Computed values

formula & symmetry & system & method & remark & bulk elastic modulus [GPa] & measured \\
\hline
tetragonal Ba2NbO6Sb & P4/mmm & - & MACE-MPA-0 (machine-learned potential) & - & 105 & - \\
B2 AlCo & - & - & PET-OMAD-S (machine-learned potential) & - & 180 & bulk modulus = 162 GPa (CsCl type) \\
trigonal Co6Cu5Ru3 & P3m1 & - & PET-OMat-S (machine-learned potential) & - & 177 & - \\
rocksalt HfN & - & pressure: 10 GPa & PBE & - & 314 & HfN (rock salt, Fm-3m) at ambient pressure: bulk modulus = 306 GPa \\
rhombohedral Eu2OSe & R-3m & - & SevenNet-0 (machine-learned potential) & - & 63 & - \\
VWCN & Pmm2 & - & SevenNet-l3i5 (machine-learned potential) & - & 367 & - \\
zincblende AsGa & - & - & PBE & - & 61 & bulk modulus = 75.4 GPa (zincblende) \\
hexagonal AsI2Sr2Tl & P-6m2 & - & PBE & - & 23 & - \\
monoclinic Pt2SSeTe2 & Pm & - & optB88-vdW & - & 55 & - \\
tetragonal CoMnO6Sr2 & P4/mmm & - & MACE-MPA-0 (machine-learned potential) & - & 117 & - \\
AlYO3 & P3m1 & - & SevenNet-l3i5 (machine-learned potential) & doubtful: the cell is unstable against strain in DFT & 84 & AlYO3 (Pnma): bulk modulus = 192 GPa (isothermal equation of state from diffraction to 8.8 GPa) \\
trigonal Fe2Ni3 & P-3m1 & - & EAM (force field) & - & 168 & - \\